compound	space group	case	functional	remark	result	expt.
aluminum nitride	-	-	PBEsol	-	single-crystal elastic constant C33 357.4 GPa; single-crystal elastic constant C44 110.8 GPa; Voigt-Reuss-Hill Poisson ratio ν$_{VRH}$ 0.253; aggregate compressional wave velocity V$_P$ 10.54 km/s; polycrystalline shear wave velocity 6.060 km/s; elastic Debye temperature θ$_D$ 915.7 K	C33 = 389 GPa, C44 = 118 GPa, Poisson's ratio = 0.25 (ceramic, hot-pressed), longitudinal speed of sound = 10.72 km/s (ceramic, hot pressed, 1% porosity), transverse speed of sound = 6.396 km/s (single crystal, average of measured single-crystal elastic constants), Debye temperature = 1150 K (wurtzite)
Ti3BPb	Pm-3m	-	PBEsol	-	DOS within ~0.2 eV of E$_F$ 0.746 states/eV per atom; G$_H$ 82.66 GPa; Young's modulus (Voigt–Reuss–Hill average) 205.4 GPa; single-crystal elastic constant C11 282.5 GPa; single-crystal elastic constant C12 57.92 GPa; single-crystal elastic constant C44 67.22 GPa	-
InScN$_2$	P4/mmm, no. 123	-	GW (G0W0@LDA)	-	calculated electronic band gap 1.34 eV	-
Na3As-type sodium phosphide	-	ε$_{biax}$ = -1% in the (0001) plane	PET-MAD-S 1.6 (machine-learned potential)	without LO-TO splitting	maximum zone-center phonon frequency (no LO-TO splitting) 253 1/cm	-